Computed values

The (110) surface of zinc-blende ZnSe (space group F-43m) (6.0 Å film) was studied in HSE06@PBE, where its conduction band minimum below the vacuum level equals 3.4 eV. In experiments on it, the electron affinity is 4.12 eV ((110) face, photoemission ionisation energy minus band gap). the (110) zinc blende CTi surface (slab thickness = 5.0 Å) was studied in PBE, where its surface energy per unit area equals 2.0 J/m^2. In the lab, CTi (Fm-3m) shows a mean surface energy of 1.19 J/m² (polycrystal). BaO$_6$PrSbSr (space group F-43m, No. 216) was studied in PBEsol, where its density equals 6.298 g/cm3, its mean distance to the closest neighbouring atom equals 2.230 Å, its unit cell dimension a equals 8.506 Å, its mean nearest-neighbour (NN) distance of barium for a coordination number of 12 equals 3.010 Å and its mean nearest-neighbour (NN) distance of strontium for a coordination number of 12 equals 3.010 Å. Within PBE, a neutral As-on-B antisite in Ga3BAs4 (space group P-43m) (32-atom cell) is found to have a mean outward relaxation of the nearest neighbours around the defect of 0.432 Å and a greatest distance moved by any host atom of 0.432 Å. O$_3$SeSn$_2$ (space group R-3m, No. 166) was studied in LDA (remark: doubtful: it includes the strain energy of another functional's geometry), where its ΔE$_f$ equals -1.4 eV/atom. the (11-20) MoP surface (space group P-6m2, No. 187) (slab thickness = 8.0 Å) was studied in PBEsol, where its work function equals 4.6 eV. the (10-10) CNb$_2$ surface (space group P-3m1, No. 164) (slab thickness = 5.4 Å) was studied in PBEsol, where its computed energy gap equals 0.0 eV. In experiments on bulk NbC0.5 (alloy, orthorhombic), the band gap is 0 eV (a metal, no gap). A sheet of YbGePI (space group R3m) (3 layers) was studied in rev-vdW-DF2 (remark: doubtful), where its work function equals 5.7 eV.